Sc<sub>5</sub>Si<sub>3</sub> (P6<sub>3</sub>/mcm, hexagonal), substitutional lutetium impurity at the scandium site (Lu<sub>Sc</sub>) (15-fold site), 1 in every 30 substituted; HSE; substitutional energy 0.14 eV
ZrTiAs<sub>2</sub>Te<sub>2</sub> (Imm2, orthorhombic), neutral vacant titanium site (Va<sub>Ti</sub>), 30-atom cell, μ<sub>i</sub> = μ<sub>i</sub>(pure element); OFR2 (remark: doubtful: it includes the strain energy of another functional's geometry); defect formation energy 4.28 eV
Mo<sub>2</sub>W<sub>2</sub>Pd<sub>7</sub>Pt (Pmm2, orthorhombic); mBEEF (remark: doubtful: it includes the strain energy of another functional's geometry); formation energy referenced to the Pmmn phases of MoWPt<sub>4</sub> and MoWPd<sub>4</sub> -6.553 meV/atom
RbGaH<sub>2</sub> (Pnma, orthorhombic), substitutional zinc impurity at the gallium site (Zn<sub>Ga</sub>), 1 in every 16 substituted; r²SCAN; calculated maximum bandgap in the neighbourhood of the Fermi energy 1.434 eV; calculated E<sub>LUMO</sub> − E<sub>HOMO</sub> 0.000 eV
CdGa<sub>2</sub>O<sub>4</sub> (P-42m, tetragonal); DSH; calculated maximum bandgap in the neighbourhood of the Fermi energy 4.652 eV; calculated E<sub>LUMO</sub> − E<sub>HOMO</sub> 4.652 eV; vs expt.: CdGa2O4 (Fd-3m): band gap = 3.5 eV (powder, diffuse reflectance)
Li<sub>3</sub>NbO<sub>4</sub> (I-43m, cubic); RS-DDH; calculated maximum bandgap in the neighbourhood of the Fermi energy 6.582 eV; calculated E<sub>LUMO</sub> − E<sub>HOMO</sub> 6.582 eV
B1 InP; PBEsol+SOC; mean density of states in a window of roughly ±0.4 eV centred on E<sub>F</sub> 0.491 states/eV per atom
CdHg<sub>2</sub>Te<sub>3</sub> (I-4m2, tetragonal), substitutional gold impurity at the mercury site (Au<sub>Hg</sub>), 1 in every 10 substituted; r2SCAN+D3(BJ)-ATM; calculated E<sub>LUMO</sub> − E<sub>HOMO</sub> 0.000 eV
Pd<sub>5</sub>BiSe<sub>2</sub> (I4/mmm, tetragonal), atomically thin sheet, number of layers: 1; r2SCAN+D3(BJ); mean density of states in a window of roughly ±0.2 eV centred on E<sub>F</sub> 0.537 states/eV per atom
MgIrZn2 (I-4m2), (100) surface, 7.5 Å film; TM (remark: doubtful); mean density of states in a window of roughly ±0.2 eV centred on E<sub>F</sub> 0.560 states/eV per atom
Ti4N (Pm-3m); HSE; mean density of states in a window of roughly ±0.4 eV centred on E<sub>F</sub> 0.732 states/eV per atom; G<sub>Hill</sub> 94.26 GPa; polycrystalline Young's modulus (Hill) 239.7 GPa; elastic stiffness constant C<sub>11</sub> 289.1 GPa; elastic stiffness constant C<sub>12</sub> 117.9 GPa; elastic stiffness constant C<sub>44</sub> 100.5 GPa
BaScCuSe<sub>3</sub> (P2<sub>1</sub>/m, monoclinic); PET-OMat-S+D3(BJ) (machine-learned potential); V/N 24.3 Å^3/atom
YCoAl<sub>2</sub>, (001)-cut slab, ~14 Å thick, outermost Al replaced by Ga; HSE; mean density of states in a window of roughly ±0.2 eV centred on E<sub>F</sub> 0.437 states/eV per atom
(101) Zr<sub>5</sub>Ag surface (P4/mmm, tetragonal), 6.1 Å slab; GGA-PBEsol; γ<sub>surf</sub> 1.86 J/m²
MnCoO4 (Imma), (110) surface, 6.0 Å film; GGA-PBEsol (remark: doubtful); mean density of states in a window of roughly ±0.2 eV centred on E<sub>F</sub> 0.449 states/eV per atom; spin polarisation of the electronic states near the Fermi level 68.78 %; highest spin magnetic moment among all atomic sites 2.390 μB
LaCuZnGa2 (I-4m2), neutral Ga vacancy, 25-atom cell; r2SCAN+SOC; mean density of states in a window of roughly ±0.4 eV centred on E<sub>F</sub> 0.496 states/eV per atom
PbSnSSe (P2<sub>1</sub>/m, monoclinic), neutral lead self-interstitial (Pb<sub>i</sub>), 32-atom cell, μ<sub>i</sub> = μ<sub>i</sub>(pure element); r2SCAN+rVV10 (remark: doubtful: it includes the strain energy of another functional's geometry); defect formation energy 1.94 eV
Y<sub>3</sub>Zn<sub>4</sub>Al<sub>7</sub> (C2/m, monoclinic), substitutional gallium impurity at the zinc site (Ga<sub>Zn</sub>) (9-fold site), 1 in every 12 substituted; GGA-PBEsol; mean density of states in a window of roughly ±0.4 eV centred on E<sub>F</sub> 0.358 states/eV per atom
Sc4Ru3Pd (P4/mmm), neutral Ru vacancy (site 2 of 3), 32-atom cell, from the pure elements; OFR2 (remark: doubtful: it includes the strain energy of another functional's geometry); defect formation energy 0.92 eV
TiSn<sub>4</sub>S<sub>2</sub>Se<sub>8</sub> (P3m1, trigonal), substitutional chlorine impurity at the sulfur site (Cl<sub>S</sub>) (site 2 of 2), 1 in every 6 substituted; rVV10; calculated E<sub>LUMO</sub> − E<sub>HOMO</sub> 0.000 eV
Ta5VSi2 (P-4m2); PET-OMat-S (machine-learned potential); V/N 16.3 Å^3/atom
(100) SrAu<sub>2</sub>SiSe<sub>4</sub> surface (I222, orthorhombic), 9.8 Å slab; r2SCAN+D4; EA 3.47 eV
Mg<sub>5</sub>Sc<sub>4</sub> (I4/mmm, tetragonal), substitutional indium impurity at the magnesium site (In<sub>Mg</sub>) (next to 8 Mg and 4 Sc), 10% In doping; GGA-PBEsol; mean density of states in a window of roughly ±0.4 eV centred on E<sub>F</sub> 0.969 states/eV per atom
MgCdSe<sub>2</sub> (P3m1, trigonal), substitutional arsenic impurity at the selenium site (As<sub>Se</sub>) (site 5 of 6), 1 in every 24 substituted; PET-OMat-S (machine-learned potential); substitutional energy 2.47 eV
Sr<sub>2</sub>Ag<sub>4</sub>GaSn<sub>3</sub> (C222, orthorhombic), substitutional sodium impurity at the strontium site (Na<sub>Sr</sub>), 1 in every 6 substituted; GGA-PBEsol; substitutional energy 1.75 eV
Co<sub>4</sub>Ni<sub>3</sub> (P6<sub>3</sub>/m, hexagonal); r²SCAN; calculated electronic band gap 0.00 eV
(110) MnCo<sub>4</sub>Pd surface (P2/m, monoclinic), 8.9 Å slab; GGA-PBEsol; calculated electronic band gap 0.00 eV
(0001) AuAg surface (P-3m1, trigonal), 9.5 Å slab; HSE (remark: doubtful); work function Φ 4.91 eV
Mn<sub>2</sub>AuC (R-3m, rhombohedral); WC; calculated electronic band gap 0.00 eV
(100) PdNiAu<sub>6</sub> surface (I4/mmm, tetragonal), 10.1 Å slab; DFT-LDA; work function Φ 5.35 eV
(110) Mn<sub>2</sub>PtPd surface (Pmmm, orthorhombic), 8.9 Å slab; GGA-PBEsol (remark: not the ground state; doubtful: differences from other cells or methods may come from unequal k-meshes, smearings or other settings); highest spin magnetic moment among all atomic sites 3.912 μB
(010) ScRh<sub>6</sub>Ga<sub>5</sub> surface (Cmmm, orthorhombic), 19.2 Å slab; r²SCAN; calculated electronic band gap 0.00 eV